DFT results

formula; space group; case; experimental value; method; result
C5H6N2O5; P-1; at 2 GPa; C5H6N2O5 (P-1): a = 5.899, b = 6.929, c = 9.592 Å (single crystal, 298 K, single-crystal X-ray diffraction, on the paper's own axes); HSE06+D3; "lattice parameter along the a axis 5.704 Å; lattice parameter b 6.440 Å; unit cell dimension c 9.064 Å; density 1.936 g cm⁻³; mean distance to the closest neighbouring atom 1.115 Å; shortest center-to-vertex distance in the C coordination polyhedron 1.077 Å"
FePt2Ni; P4/mmm, No. 123; (001) in-plane biaxial strain of -1.5%; unstrained FePt2Ni (ferronickelplatinum, P4/mmm): a = 3.871, c = 3.635 Å, density 15.39 g/cm³ (calculated from X-ray cell); r²SCAN; "lattice parameter along the a axis 3.797 Å; unit cell dimension c 3.703 Å; density 15.70 g cm⁻³; mean distance to the closest neighbouring atom 2.652 Å; shortest center-to-vertex distance in the Ni coordination polyhedron 2.652 Å; largest Ni–ligand distance in the first coordination shell 2.685 Å"